{"formula": "orthorhombic ZrSiN2F2", "sg": "#43", "case": "(010)-oriented surface, 7.4 Å thick film", "xc": "PBEsol", "mean distance to the nearest neighbour [Å]": 1.749, "distance between the film's outermost nuclei [Å]": 7.333, "shortest distance between two atoms [Å]": 1.642}
{"formula": "monoclinic ZnSnO3", "sg": "#12", "xc": "PBEsol", "bulk modulus [GPa]": 59}
{"formula": "trigonal Cd2ZnS2Se", "sg": "#156", "case": "As_S (next to 3 Cd and 1 Zn), with 25% arsenic", "xc": "PBE", "lattice constant a [Å]": 4.119, "lattice constant c [Å]": 10.42, "mean distance from the doped site to its 4 nearest neighbours [Å]": 2.620, "change in volume per atom [%]": 1.736}
{"formula": "R8 Si", "case": "(10-11)-oriented surface, 15.1 Å slab, dangling bonds saturated with H", "xc": "LAK", "ionization energy [eV]": 4.42}
{"formula": "tetragonal Fe2CoPd", "sg": "#123", "xc": "PBE", "remark": "without LO-TO splitting", "top optical phonon [cm-1]": 247}
{"formula": "zinc-blende GaSb", "case": "(110)-oriented surface, 17.6 Å thick film", "measured": "ionisation energy 4.76 eV (single crystal, (110) face, photoelectric threshold)", "xc": "PBE+D3", "ionization energy [eV]": 4.49}
{"formula": "orthorhombic AuCuO", "sg": "#67", "case": "Co_Cu, 1 out of 8", "xc": "PBE+U", "net spin moment of the cell [μB]": 2.074, "largest spin moment on one atom [μB]": 2.209}
{"formula": "tetragonal ZrSiO4", "sg": "#119", "case": "(100)-oriented surface, 3.7 Å thick film", "xc": "HSE06@PBE", "theoretical smallest direct gap [eV]": 5.835}
{"formula": "trigonal MgCd2ZnO4", "sg": "#156", "case": "neutral Cd_Mg, 32 atoms per supercell", "xc": "PBEsol", "theoretical gap between filled and empty levels [eV]": 0.016}
{"formula": "tetragonal Ba2SrCaTi4O12", "sg": "#139", "xc": "PBE", "theoretical band gap [eV]": 1.75}
{"formula": "trigonal PtS2", "sg": "#164", "case": "2D form, 3L", "measured": "PtS2 (P-3m1): optical gap 1.6 eV (nanostructure, 1 layer)", "xc": "HSE03", "theoretical band gap [eV]": 0.96}
{"formula": "C", "sg": "Fd-3m", "case": "(110) surface, 7.5 Å film, hydrogen-capped", "xc": "PBE+D3(BJ)", "ionization energy [eV]": 3.20}
{"formula": "rhombohedral Au2CuSn3", "sg": "#167", "case": "(11-20)-oriented surface, 11.1 Å thick film", "xc": "PBE", "remark": "doubtful", "density of states within about 0.2 eV of the Fermi level [states/eV per atom]": 0.462}
{"formula": "Ru2Br3I3", "sg": "Amm2", "case": "Se substituting for I (site 2 of 2), 1 in 12", "xc": "rev-vdW-DF2", "density of states within about 0.4 eV of the Fermi level [states/eV per atom]": 0.694}
{"formula": "hexagonal NbMoS2Se2", "sg": "#187", "case": "In_Nb, 1 out of 4", "xc": "rev-vdW-DF2", "remark": "doubtful: it includes the strain energy of another functional's geometry", "substitution energy [eV]": 4.00}
{"formula": "zinc-blende GaP", "sg": "F-43m", "case": "(110) surface, 9.7 Å film", "measured": "surface energy 1.5 J/m² (single crystal, (110) face, indentation bend fracture)", "xc": "r2SCAN", "remark": "doubtful: it includes the strain energy of another functional's geometry", "surface energy [J/m2]": 0.92}
{"formula": "MgAl2H8", "sg": "P-3m1", "case": "sheet, 3 layers", "xc": "PBE+D3(BJ)", "electron affinity [eV]": 3.23}
{"formula": "monoclinic W3S3TeSe2", "sg": "#8", "case": "2D form, 1 monolayer", "xc": "rev-vdW-DF2", "remark": "doubtful", "ionization energy [eV]": 6.04}
{"formula": "La2Zr2O7 pyrochlore", "measured": "bulk modulus 168 GPa (powder, synchrotron XRD in a diamond anvil cell)", "xc": "SevenNet-l3i5 (machine-learned potential)", "bulk modulus [GPa]": 157}
{"formula": "trigonal Te", "case": "neutral Cu_i, 27-atom supercell, referenced to the pure elements", "xc": "PBE+D3(BJ)", "remark": "doubtful", "defect formation energy [eV]": 0.94}
{"formula": "cubic LiAg2Ga", "sg": "#225", "case": "Si_Ga, 1 out of 8", "xc": "PBEsol", "substitution energy [eV]": 0.46}
{"formula": "rutile RhO2", "case": "(110)-oriented surface, 12.7 Å thick film", "xc": "LDA", "density of states within about 0.2 eV of the Fermi level [states/eV per atom]": 0.738}
{"formula": "BiSb3S2Te4", "sg": "Cm", "xc": "LDA", "energy of formation [eV/atom]": -0.20}
{"formula": "orthorhombic Ni2InSb", "sg": "#31", "xc": "AM05", "energy of formation [eV/atom]": -0.09}